GeSi2N4 (R3m)
functional: r²SCAN
average electron effective mass: 0.37 m_0

Ag2V3S6Te (P-62m)
functional: r²SCAN
calculated energy band gap: 0.00 eV

GeS2SiZr2 (P-4m2), -0.8% isotropic strain within the (001) plane
functional: PBEsol
energy difference ΔE with respect to the unstrained lattice: 2.112 meV per atom
average in-plane normal stress (+ tensile, − compressive): -2.479 GPa

ω-Zr
functional: PBE
elastic stiffness constant C13: 47.43 GPa
elastic stiffness constant C33: 196.5 GPa
elastic stiffness constant C44: 33.55 GPa
ν_VRH: 0.297
longitudinal sound velocity vl (polycrystalline): 4.868 km s⁻¹
S-wave velocity of the polycrystalline material: 2.615 km s⁻¹
measured: Poisson's ratio 0.311 (ultrasonic velocities), longitudinal speed of sound 4.996 km/s (polycrystal, ultrasonic interferometry at about 7-11 GPa), transverse speed of sound 2.616 km/s (polycrystal, ultrasonic interferometry at about 7-11 GPa)